[hybrid DFT (HSE06)] In2Ga2P3Sb in Cmm2: calculated E_g (direct) = 0.750 eV
[MACE-MPA-0 (machine-learned potential)] CrHf₂N₃ in Immm, +1.5% biaxial strain in the (001) plane, other dimensions held: strain energy per atom = 7.217 meV per atom, avg. in-plane stress (+ = tension) = 6.879 GPa
[DFT (LDA)] Co₂MoB₄ in Immm: volume per atom = 7.9 Å3/atom [expt.: volume = 8.34 Å³/atom (diffraction)]
[DFT (PBEsol)] ordered In₀.₃₇₅Ga₀.₆₂₅P₀.₂₅As₀.₇₅ in R3m, +0.8% biaxial strain in the (0001) plane: min. optical phonon freq. at Γ (imag. as negative) = 26.12 1/cm
[AM05] In₂YCsI₄Br₂ in P1: calculated E_g (direct) = 2.391 eV
[hybrid DFT (HSE06)] TaCsF₆ in Fm3̄m: calculated E_g (direct) = 8.719 eV, G_VRH = 3.66 GPa, Young's modulus E in the Hill approximation = 9.88 GPa, elastic stiffness constant C11 = 28.25 GPa, elastic stiffness constant C12 = 2.39 GPa, elastic stiffness constant C44 = 0.98 GPa
[EAM (force field)] B2 AlPd in Pm3̄m, +1.2% biaxial strain in the (001) plane: strain energy per atom = -3.916 meV per atom, avg. in-plane stress (+ = tension) = -3.178 GPa
[DFT (LDA)] RbCsIn2Se4 in P-6m2: m_e* = 0.12 mₑ